Calculated properties

compound  space group  functional  atomic volume [Å3/atom]  lab value
MgSi4Sn5Te12  P312, No. 149  r2SCAN+rVV10  32.5  -
Cs4O12Zr5  P-3m1, No. 164  r2SCAN+rVV10  16.3  -
AlBa2NbO6  Fm-3m, No. 225  DFT (r2SCAN)  12.7  -
HgLi6O6Sr2  R-3, No. 148  DFT-PBEsol  11.4  -
F2KNSr2  P-3m1, No. 164  DFT (r2SCAN)  18.8  -
O20Sc7W3  Cmmm, No. 65  r2SCAN+U  11.8  -
BaCePd2  Pmmn  DFT (r2SCAN)  27.9  -
Ag6BiO8  Fm-3m, No. 225  r2SCAN+rVV10  16.7  -
Pd16B3  C2/c  DFT (r2SCAN)  13.9  -
F18Nb8Pb9S16  P-3, No. 147  DFT (r2SCAN)  19.5  -
BCaCdF8Li  I-4m2, No. 119  DFT (r2SCAN)  13.1  -
BaCa10Cu6Hf16SeTe12Y2  P4/mmm, No. 123  DFT (r2SCAN)  26.1  -
I6O18Rb2Ti  R-3, No. 148  DFT (r2SCAN)  16.2  volume = 15.81 Å³/atom (296 K, diffraction)
Mo4Ni3O15  P-1, No. 2  r2SCAN+U+rVV10  11.1  -
Hg3(BF4)2ClF3  R-3  HSE06+D3  14.3  -
Ca3Pb4Se7  R3, No. 146  r2SCAN+rVV10  27.8  -
Al5Ni2Se2  R-3m, No. 166  DFT (r2SCAN)  18.5  -
YOF  Pnma  PBE0  12.3  YOF (R-3m): volume = 13.10 Å³/atom (diffraction)
Cu3Fe3Ga2Se8  P-4, No. 81  DFT (r2SCAN)  21.8  -
Li5Mn3N3  P-62m  DFT (r2SCAN)  11.7  -
Bi8Ge6O23  P1, No. 1  r2SCAN+rVV10  15.3  -
Ir8KO48Sr15Ta8  P1, No. 1  DFT (r2SCAN)  12.6  -
TiWN2  R3m  DFT (r2SCAN)  9.8  -
Fe2Ge2La  I4/mmm, No. 139  DFT (r2SCAN)  18.3  -